{"compound": "V₆ON₅", "space_group": "#189", "method": "PBEsol", "shear modulus of elasticity [GPa]": 276, "E [GPa]": 657}
{"compound": "NaAgAl₃Si (001) surface", "space_group": "#129", "method": "r2SCAN", "surface energy σ [J/m²]": 0.28}
{"compound": "NaCuSi", "space_group": "#62", "method": "r2SCAN, for the best-conducting or the mean polarisation", "remark": "above a zero of ε1 at 0.81 eV that is too damped to count", "Epl of the lowest plasmon mode (best-conducting or average polarization) [eV]": 13.20}
{"compound": "Be₃MnS₄", "space_group": "#121", "method": "r2SCAN", "total magnetic moment per atom [μ_B/atom]": 0.00}
{"compound": "AgInGa", "space_group": "Fmmm", "method": "r2SCAN", "E_form [eV per atom]": 0.06}
{"compound": "Bi2Sb4Te9", "space_group": "P-3m1", "method": "rev-vdW-DF2", "volume per atom [Å³/atom]": 33.4}
{"compound": "TmTa5B12", "space_group": "Pmmm", "method": "PBEsol with the coupling to phonons", "Sommerfeld constant γ [mJ/(mol K²)]": 17.26}
{"compound": "HgSn₄", "space_group": "#191", "method": "r2SCAN", "volume per atom [Å³/atom]": 27.3}
{"compound": "FeAlN₂ (102) surface", "space_group": "#115", "method": "r2SCAN", "remark": "may be polar", "surface energy σ [J/m²]": 2.30}
{"compound": "dysprosium cobaltite", "space_group": "#167", "method": "r2SCAN", "remark": "4f moments left out", "total magnetic moment per atom [μ_B/atom]": 0.00}
{"compound": "Cu3Au3Ta2Te8", "space_group": "R3m", "system": "temperature: 600, bands: hse06, carriers: holes, doping: 19", "method": "perturbation theory (r2SCAN)", "high-frequency dielectric constant ε∞ used in the AMSET calculation": 8.9}
{"compound": "Gd2Ti2O7", "space_group": "Fd-3m", "system": "(111) surface", "method": "r2SCAN", "remark": "may be polar", "surface energy σ [J/m²]": 1.38}
{"compound": "HfPd2Ag3", "space_group": "P4/mmm", "system": "(116) surface", "method": "PBEsol", "surface energy σ [J/m²]": 1.51}
{"compound": "TlAlGe2O6", "space_group": "I41/a", "method": "r2SCAN", "density [g/cc]": 4.83, "decomposition energy (negative if stable) [meV/atom]": 9, "atomisation energy per atom [eV per atom]": 5.10}
{"compound": "CdBe₃Te₄", "space_group": "#121", "method": "r2SCAN", "K0 [GPa]": 54}
{"compound": "HgCd₇S₁₆", "space_group": "#148", "system": "temperature: 900, bands: hse06, carriers: electrons, doping: 19", "method": "r2SCAN's bands fitted to HSE06's (with spin-orbit coupling)", "HSE06+SOC band gap of the bands used [eV]": 1.86}
{"compound": "Mg2InN", "space_group": "P63/mmc", "method": "r2SCAN", "density [g/cc]": 4.34, "decomposition energy (negative if stable) [meV/atom]": 52, "atomisation energy per atom [eV per atom]": 3.22, "density of states at the Fermi level [per eV per atom]": 0.26}
{"compound": "KAl2GeAs", "space_group": "P3m1", "system": "temperature: 300", "method": "Boltzmann equation in PET-MAD, on a structure that the potential relaxed and DFT didn't", "off-diagonal share of the lattice thermal conductivity at room temperature in an MLIP-based BTE calculation [%]": 1.49, "four-phonon scattering fraction for heat-carrying phonons at room temperature (BTE, MLIP) [%]": 14.1, "MFP below which phonons contribute 50% of κ_lat at room temperature (ML potential, BTE) [nm]": 29.1, "phonon thermal conductivity along a at room temperature from the BTE with MLIP force constants [W m-1 K-1]": 7.29, "κph,b (300 K, MLIP + BTE) [W m-1 K-1]": 7.29, "κL,c(300 K) from MLIP + phonon BTE [W m-1 K-1]": 2.39}
{"compound": "Y₆BeI₁₂", "space_group": "#148", "method": "PBEsol", "volume per atom [Å³/atom]": 36.8}
{"compound": "AuAlSnTe₄", "space_group": "#82", "method": "HSE06+D3", "calculated Eg^dir [eV]": 1.26, "density [g/cc]": 6.60, "decomposition energy (negative if stable) [meV/atom]": 38}
{"compound": "MgGeN2", "space_group": "Pca21", "method": "r2SCAN+rVV10", "K0 [GPa]": 166}
{"compound": "Ra₇Th(BO₃)₆", "space_group": "#148", "method": "r2SCAN", "total magnetic moment per atom [μ_B/atom]": 0.00}
{"compound": "SrCaF", "space_group": "#129", "method": "r2SCAN", "E_form [eV per atom]": -2.07}
{"compound": "Ba₂Hf₂Ge₃O₁₂", "space_group": "#142", "method": "r2SCAN", "volume per atom [Å³/atom]": 14.6}
{"compound": "Ru₂GaP", "space_group": "#4", "method": "LDA", "E_form [eV per atom]": -0.47}
{"compound": "LiAg₄", "space_group": "#87", "method": "r2SCAN", "room-temperature resistivity [μΩ-cm]": 3.6}
{"compound": "Cs₂Hf₃O₆(O₂)", "space_group": "#71", "method": "r2SCAN0", "E_form [eV per atom]": -2.96}
{"compound": "RbCuO", "space_group": "#139", "system": "temperature: 300", "method": "HSE06", "largest principal value of the lattice thermal conductivity tensor at room temperature (HSE06, phonon BTE) [W m-1 K-1]": 1.51, "average isotopically pure lattice thermal conductivity at room temperature (BTE, HSE06) [W m-1 K-1]": 1.49, "4-phonon scattering normalised by total scattering for heat-transporting modes at room temperature (phonon Boltzmann equation, HSE06 hybrid DFT) [%]": 11.7, "phonon mean free path at 50% cumulative lattice thermal conductivity at room temperature (BTE, HSE06) [nm]": 13.6, "phonon thermal conductivity along a at room temperature from the BTE with HSE06 force constants [W m-1 K-1]": 1.47, "bb component of the lattice thermal conductivity tensor at room temperature (BTE with HSE06 force constants) [W m-1 K-1]": 1.47}
{"compound": "CaY4BiSe4", "space_group": "I4/m", "method": "r2SCAN+rVV10", "density [g/cc]": 6.01, "decomposition energy (negative if stable) [meV/atom]": 48, "atomisation energy per atom [eV per atom]": 5.17, "density of states at the Fermi level [per eV per atom]": 0.36}
{"compound": "Si₆Sb₃As (0001) surface", "space_group": "#160", "method": "r2SCAN+rVV10", "surface energy σ [J/m²]": 0.13}
{"compound": "rhombohedral boron nitride", "experimental value": "BN (F-43m): volume = 5.91 Å³/atom (diffraction)", "method": "r2SCAN+D4", "volume per atom [Å³/atom]": 8.9}
{"compound": "AlBO3", "space_group": "C2/m", "experimental value": "AlBO3 (R-3c): bulk modulus = 207.2 GPa (synchrotron powder XRD in a diamond anvil cell at room temperature)", "method": "r2SCAN", "K0 [GPa]": 256}